Simulation summary

Q: What does DFT-HSE06 give for Cu2Fe2TeO6 (C2/m)?
A: The net magnetic moment μ is 0.73 μB per atom.

Task: estimate the LAK result for wurtzite MnTe (P63mc) (+1% biaxial strain in the (10-10) plane) (remark: not the ground state).
Answer: net magnetic moment μ 2.50 μB per atom

Q: What does DFT-r2SCAN give for Mn2CoGe (F-43m) (at a pressure of 16 GPa) (remark: doubtful)?
A: The net magnetic moment μ is 0.75 μB per atom.
As measured, Mn2CoGe (F-43m) at ambient pressure has a saturation moment per atom of 0.7475 μB (polycrystal, 5 K, SQUID).

Task: estimate the WC result for UPd2Al3 (P6/mmm) (remark: not the ground state).
Answer: net magnetic moment μ 0.35 μB per atom

Q: What does PBEsol+SOC give for Mn4FeAl5 (P4/mmm)?
A: The net magnetic moment μ is 0.86 μB per atom.

Task: estimate the DFT-r2SCAN result for Zr3CrSi4C8 (P1).
Answer: net magnetic moment μ 0.11 μB per atom

Q: What does DFT-r2SCAN give for FePt6In (P4/mmm)?
A: The net magnetic moment μ is 0.64 μB per atom.

Q: What does DFT-PBEsol give for VC (P-6m2)?
A: The net magnetic moment μ is 0.28 μB per atom.

Task: estimate the DFT-PBEsol result for Fe5Cu2Ni (R-3m) (cell parameters taken from Ru5Cu2Ni).
Answer: net magnetic moment μ 1.79 μB per atom

Q: What does vdW-DF-C09 give for murdochite-type Mg6MnO8 (under uniaxial strain of -0.5% in the [001] direction)?
A: The net magnetic moment μ is 0.20 μB per atom.

Q: What does optPBE-vdW give for FePt4PdSb (P4/mmm)?
A: The net magnetic moment μ is 0.00 μB per atom.

Task: estimate the DFT (LDA) result for Fe5Pb (P-3m1) (spin-polarized, FM).
Answer: net magnetic moment μ 1.90 μB per atom

Task: estimate the SOGGA11 result for FeGa2S4 (P-3m1) (spins ferromagnetic).
Answer: net magnetic moment μ 0.56 μB per atom

Task: estimate the DFT-PBEsol result for PuCo3 (R-3m) (remark: doubtful).
Answer: net magnetic moment μ 0.42 μB per atom

Q: What does PBE0 give for ScAgCu2F8 (I-4) (under biaxial strain of +3.6% in the (001) plane, other dimensions fixed)?
A: The net magnetic moment μ is 0.17 μB per atom.

Q: What does DFT (LDA) give for Cr2ZrTiN4 (C2/m) (spins parallel)?
A: The net magnetic moment μ is 0.49 μB per atom.

Q: What does DFT (LDA) give for LiNbO3-type TiFeO3?
A: The net magnetic moment μ is 0.80 μB per atom.

Task: estimate the DFT-r2SCAN result for Cu2CrGaO4 (P-3m1) (moments aligned ↑↑↓).
Answer: net magnetic moment μ 0.12 μB per atom

Task: estimate the DFT (LDA) result for BaFeO2H (P4/mmm) (FM configuration).
Answer: net magnetic moment μ 0.57 μB per atom

Task: estimate the DFT-PBEsol result for VMo2S4 (C2/m) (under uniaxial strain of +1.2% in the [001] direction).
Answer: net magnetic moment μ 0.23 μB per atom

Q: What does DFT-PBEsol give for FeCu4S5 (I-4)?
A: The net magnetic moment μ is 0.19 μB per atom.

Q: What does DFT-HSE06 give for Mo3VSe3Te5 (P3m1)?
A: The net magnetic moment μ is 0.09 μB per atom.

Task: estimate the DFT-PBEsol result for K4NiO4 (C2/m) (spins antiparallel between neighbouring (110) planes).
Answer: net magnetic moment μ 0.00 μB per atom

Q: What does rVV10 give for vanadium(III) bromide (C2/m) (cell parameters taken from VCl3)?
A: The net magnetic moment μ is 0.50 μB per atom.